DFT results

compound  symmetry  case  expt.  functional  remark  result
D022 tantalum trialuminide  -  -  -  WC  -  density of states within about 0.2 eV of the Fermi level 0.155 states/eV per atom; mean Fermi velocity 3.490 10⁵ m/s
hcp hafnium  P6<sub>3</sub>/mmc, #194  -  volume = 22.35 Å³/atom (diffraction)  DFT (LDA)  -  volume 20.9 Å³ per atom
zinc-blende AlAs  F-43m  +1% uniaxial strain along [111], other dimensions held  unstrained AlAs (F-43m): band gap = 2.16 eV (298 K)  GW (G₀W₀@PBE)  -  calculated band gap 2.00 eV
BP (boron phosphide)  P-6m2, #187  -  -  DFT-PBE  -  density of states within about 0.2 eV of the Fermi level 0.309 states/eV per atom; mean Fermi velocity 14.10 10⁵ m/s; energy relative to the zinc blende structure 1302 meV/atom
HfSiC2  R3m  +2.4% biaxial strain in the (0001) plane  -  DFT-r2SCAN  doubtful  mean electron mass 0.52 electron masses
alpha-GeTe  R3m  -  GeTe (Fm-3m): volume = 27.27 Å³/atom (diffraction)  DFT-PBEsol  -  volume 26.1 Å³ per atom
LuBr<sub>2</sub>  Fm-3m, #225  -  -  AM05  -  lowest optical phonon at the zone centre (negative if imaginary) 108.0 cm⁻¹
CaCu5-type Cu<sub>5</sub>Sr  -  -  -  DFT-r2SCAN  -  calculated band gap 0.00 eV
GaPbGeH  P3m1, #156  -  -  DFT-PBEsol  -  volume 18.4 Å³ per atom
Mo<sub>3</sub>Nb  P4/mmm, #123  -  -  PET-OMat-S (machine-learned potential)  -  shear modulus (Hill average) 91.03 GPa; Young's modulus (Hill average) 241.3 GPa; elastic constant C11 347.0 GPa; elastic constant C12 199.7 GPa; elastic constant C13 145.5 GPa; elastic constant C33 400.0 GPa
rhombohedral potassium niobium oxide  -  under 2 GPa  KNbO3 (P4mm) at ambient pressure: volume = 12.98 Å³/atom (diffraction)  DFT-PBEsol  -  volume 12.7 Å³ per atom
VZr<sub>2</sub>CN<sub>2</sub>  P3m1, #156  in the unit cell of Ti<sub>2</sub>VCN<sub>2</sub>  -  DFT-r2SCAN  -  resistivity times mean free path, ρλ (along c) 10.51 10⁻¹⁶ Ω m²
hexagonal cadmium telluride  -  -  CdTe (F-43m): highest zone-centre phonon = 141 cm⁻¹ (Raman scattering)  DFT-PBEsol  without LO-TO splitting  top optical phonon 145 cm⁻¹
ordered Hf<sub>0.25</sub>Zr<sub>0.75</sub>N  I4/mmm, #139  -  -  DFT-PBEsol  -  density of states within about 0.2 eV of the Fermi level 0.308 states/eV per atom; shear modulus (Hill average) 162.3 GPa; Young's modulus (Hill average) 406.7 GPa; elastic constant C11 597.2 GPa; elastic constant C12 114.1 GPa; elastic constant C13 112.4 GPa
pyrite-type iron ditelluride  -  -  -  DFT-PBEsol  -  shear modulus (Hill average) 89.51 GPa; Young's modulus (Hill average) 213.3 GPa; elastic constant C11 267.9 GPa; elastic constant C12 39.02 GPa; elastic constant C44 75.90 GPa; Poisson's ratio (Hill average) 0.192
1T-palladium ditelluride  -  biaxially strained by -0.8% in the (0001) plane  unstrained PdTe2 (P-3m1): band gap = 0 eV (a metal, no gap)  DFT-PBE  -  calculated band gap 0.00 eV
Ir<sub>2</sub>CS  P6<sub>3</sub>/mmc, #194  -  -  DFT-PBEsol  -  density 14.10 g/cm³; mean distance to the nearest neighbour 2.256 Å; lattice constant a 3.352 Å; lattice constant c 10.37 Å; mean distance from the Ir site to its 3 nearest neighbours 2.167 Å
ordered InSe<sub>0.5</sub>S<sub>0.5</sub>  R3m, #160  -  -  rev-vdW-DF2  -  lowest optical phonon at the zone centre (negative if imaginary) 41.95 cm⁻¹; mean lattice thermal conductivity at 300 K 7.542 W/(m K); lattice thermal conductivity across the c axis at 300 K 10.53 W/(m K); lattice thermal conductivity along the c axis at 300 K 1.573 W/(m K); mean lattice thermal conductivity at 300 K with a single isotope of each element 7.632 W/(m K)
chalcopyrite silver aluminium selenide  -  -  -  PET-OMAD-S (machine-learned potential)  -  bulk modulus 59 GPa
ordered CuI<sub>0.25</sub>Cl<sub>0.75</sub>  P-43m, #215  -  -  DFT-PBEsol  -  hole mass (harmonic mean over directions) 0.594 m_e; shear modulus (Hill average) 12.65 GPa; Young's modulus (Hill average) 35.35 GPa; highest zone-centre vibration of the computed cell 232.7 cm⁻¹; energy of mixing from CuI and CuCl in the F-43m structure 16.97 meV/atom; Poisson's ratio (Hill average) 0.397
Al<sub>3</sub>Cu<sub>2</sub>Ru  P4/mmm, #123  -  -  DFT-PBEsol  -  bulk modulus 155 GPa
Al<sub>2</sub>AgTi  P-6m2, #187  -  -  DFT-r2SCAN  -  volume 16.3 Å³ per atom
rock-salt CaSe  Fm-3m  -  band gap = 3.85 eV (NaCl type, single crystal, 2 K, indirect, X conduction band to Γ valence band)  GW (G₀W₀@PBE)  -  calculated band gap 3.59 eV
ordered Sc<sub>0.5</sub>Ga<sub>0.5</sub>N  R-3m, #166  under 8 GPa  -  PET-OMat-S (machine-learned potential)  -  mean lattice thermal conductivity at 300 K 13.20 W/(m K); lattice thermal conductivity across the c axis at 300 K 13.85 W/(m K); lattice thermal conductivity along the c axis at 300 K 11.90 W/(m K); mean lattice thermal conductivity at 300 K with a single isotope of each element 13.29 W/(m K)